First-principles data

HSE06 hybrid DFT predicts that Ir6 Ti1 V1 [P-6m2] has a calculated band gap of 0.00 eV.
r2SCAN+D3(BJ) predicts that C12H11Cl3CoN6 [P-1] has an average volume per atom of 11.7 Å³ per atom. Measurements on it find a volume of 11.87 Å³/atom (100 K, diffraction).
SevenNet-0 (machine-learned potential) predicts that O1 Sn2 Ti5 Zr1 [Cm] has a bulk modulus K of 116 GPa.
PET-OMat-S (machine-learned potential) gives RbNaCu2H4 [F-43m] an average volume per atom of 13.8 Å³ per atom.
r2SCAN meta-GGA predicts that W [Pm-3n] has an average volume per atom of 16.1 Å³ per atom. In the lab, it shows a volume of 16.42 Å³/atom (diffraction).
r2SCAN meta-GGA predicts that Ba3 S4 Sn1 [Pmm2] has a formation energy per atom of -1.92 eV/atom.
DFT (PBEsol) gives Co2 Cu1 In2 [I4/mmm] a spin polarization near the Fermi level of -64.59 % and a largest atomic spin magnetic moment of 1.494 μ_B.
HSE06+D3(BJ) predicts that AsOF [P21] (+1% biaxial strain in the (010) plane, other dimensions held) has a calculated minimum direct band gap of 5.671 eV.